DFT results

Fe3Co2Ni (No. 123), +5.4% shear, axes [100] and [001]
functional: r2SCAN meta-GGA
mean nearest-neighbor separation: 2.408 Å
shortest bond length from Co to its first coordination sphere: 2.404 Å
maximum first-shell Co–neighbour separation r_max: 2.859 Å

PdNi3Si4 (No. 6), +2.4% strain applied along the [001] axis
functional: r2SCAN meta-GGA
electronic density of states near the Fermi level (within about 0.2 eV): 0.283 states/eV per atom
strain energy per atom: 3.926 meV atom⁻¹
tension-positive uniaxial stress: 4.006 GPa

GaAl5As6 (No. 25), +2% strain applied along the [010] axis
functional: GFN1-xTB (tight binding)
volume: 22.2 Å3/atom

Mn3O2F4 (No. 31)
functional: r2SCAN meta-GGA
largest on-site spin moment: 4.284 μ_B

MgAl2S2Se2 (No. 109)
functional: PET-OMAD-S (machine-learned potential)
remark: without LO-TO splitting
ω_max(Γ): 394 cm-1

Ba2RuTaO6 (No. 123), +2% biaxial strain parallel to (001)
functional: PET-OMat-S (machine-learned potential)
strain energy per atom: 11.59 meV atom⁻¹
average in-plane stress (tensile positive): 6.519 GPa

Li6CS (P-6m2)
functional: r2SCAN meta-GGA
remark: doubtful
lattice constant c: 7.138 Å

cubic perovskite potassium niobate, +2% biaxial strain parallel to (001)
functional: DFT (PBE)
volume: 13.5 Å3/atom
lab value: unstrained KNbO3 (P4mm): volume = 12.98 Å³/atom (diffraction)

Au4MnO4 (I-42m)
functional: PBE+rVV10L
magnetic moment per atom: 0.08 μB per atom

InBNSb (No. 8), P = 1.5 GPa
functional: r2SCAN+rVV10
electronic density of states near the Fermi level (within about 0.2 eV): 0.294 states/eV per atom
average vF: 7.468 10⁵ m/s

tungsten(VI) oxide (No. 129), +3% strain along [110], no Poisson relaxation
functional: GW (G₀W₀@PBE)
calculated VBM–CBM gap: 0.98 eV
lab value: unstrained WO3 (γ, monoclinic I): band gap = 2.6 eV (298 K)

SrZrPd4Ga4 (No. 99), -4.5% (001) biaxial strain, out-of-plane dimension fixed
functional: DFT (PBEsol)
electronic density of states near the Fermi level (within about 0.2 eV): 0.550 states/eV per atom

Pd2Ni2GeSi3 (No. 6), +2% biaxial strain parallel to (001)
functional: SevenNet-l3i5 (machine-learned potential)
strain energy per atom: 5.093 meV atom⁻¹
average in-plane stress (tensile positive): 2.890 GPa

alpha-quartz GeO2 (P3221), +1.5% uniaxial strain along [1-100]
functional: HSE06@PBE
calculated minimum direct band gap: 5.322 eV
lab value: unstrained GeO2 (hexagonal, quartz type, P3121): band gap = 6.6 eV

NaVPO5 (No. 15), magnetic ordering: ferromagnetic
functional: DFT (PBEsol)
remark: doubtful: two programs disagree under PBEsol
largest on-site spin moment: 1.024 μ_B

AsGaB2N4 (No. 6)
functional: DFT (PBEsol)
electronic density of states near the Fermi level (within about 0.2 eV): 0.032 states/eV per atom

ordered ZnSe0.5Te0.5 (No. 156)
functional: AM05
orientationally averaged effective hole mass (harmonic average): 0.247 m_0
Hill shear modulus: 23.79 GPa
Young's modulus E in the Hill approximation: 63.18 GPa
elastic tensor component C11: 93.62 GPa
elastic tensor component C12: 47.15 GPa

La2FeCu6Cd3 (No. 10)
functional: DFT (PBE)
magnetic moment per atom: 0.20 μB per atom

WMoP2I2 (Pmc21), -1.5% biaxial strain in the (010) plane
functional: optB88-vdW
electronic density of states near the Fermi level (within about 0.4 eV): 0.600 states/eV per atom

cubic cesium hexafluoroaluminate
functional: DFT (PBE)
volume: 20.9 Å3/atom
lab value: volume = 20.26 Å³/atom (diffraction)

Ta3Si5 (Pmmm), on the lattice of Ta3Ge5
functional: DFT (PBE)
calculated VBM–CBM gap: 0.00 eV

Ag5InSn2 (No. 25), P = 1 GPa
functional: DFT-LDA
volume: 18.6 Å3/atom

lanthanum ferrite (No. 167), R-3c starting geometry
functional: DFT (PBEsol)
calculated VBM–CBM gap: 0.00 eV

ScTeCl, two-dimensional (2D) nanosheet
functional: DFT (PBEsol)
lowest zone-center optical phonon frequency (negative if imaginary): 31.77 cm-1